Calculated properties

At the DFT (PBEsol) level, LuVCd (I4mm) (on the lattice of ScVCd) shows a density of states within about 0.2 eV of the Fermi energy of 0.689 states/eV per atom and an average Fermi velocity of 3.379 10⁵ m/s.
According to PET-OMAD-S (machine-learned potential), MgCu2 (Fd-3m) (-1.5% biaxial strain in the (111) plane) has a strain energy Es of 3.696 meV per atom and a half-trace of the in-plane stress tensor (compression negative) of -2.928 GPa.
According to r2SCAN meta-GGA, a freestanding sheet of S2 V1 (+2% in-plane biaxial strain) has an IP of 6.29 eV.
According to DFT (PBEsol), Pd has a compression modulus of 204 GPa. Measurements on Pd (Fm-3m) find a bulk modulus of 180.8 GPa (298 K, isothermal).
According to AM05, NaFeO2 (C2/m) (+1% biaxial strain in the (001) plane) has a magnetic moment per atom of 0.00 μB per atom. When unstrained NaFeO2 (R-3m) is measured, the saturation moment per atom is 1.25 μB (in a saturating field, pulsed-field magnetization to 25 T).
At the r2SCAN meta-GGA level, Mo1 Re1 (Pm-3m) (P = 16 GPa) shows a theoretical energy band gap of 0.00 eV. Measurements on Mo1 Re1 (phase not stated) at ambient pressure find a band gap of 0 eV (a metal, no gap).
At the DFT (PBEsol) level, Ge1 Si3 Ti4 (P2/m) (biaxially strained by -1.2% in the (001) plane) shows a volume per atom of 14.4 A^3/atom.
According to PBE+U, F9 Mn2 Ni1 Rb3 (P63/mmc) has a formation energy of -2.89 eV/atom.
According to MACE-MPA-0 (machine-learned potential), C1 In2 O3 (P63/mcm) (remark: without LO-TO splitting) has an ω_max(Γ) of 1182 cm⁻¹.
At the GLLB-SC level, Ge8 Si7 Sn1 (P-4m2) ([001], [100] shear strain component = +4.5%) shows a theoretical energy band gap of 0.43 eV.
At the DFT (PBEsol) level, hcp Cd (P63/mmc) (at 4 GPa) shows a volume per atom of 19.8 A^3/atom. Experiment gives Cd (P63/mmc) at ambient pressure a volume of 21.59 Å³/atom (diffraction).
At the HSEsol level, Ca1 Mn2 Sb2 (P-3m1) shows a magnetic moment per atom of 0.00 μB per atom.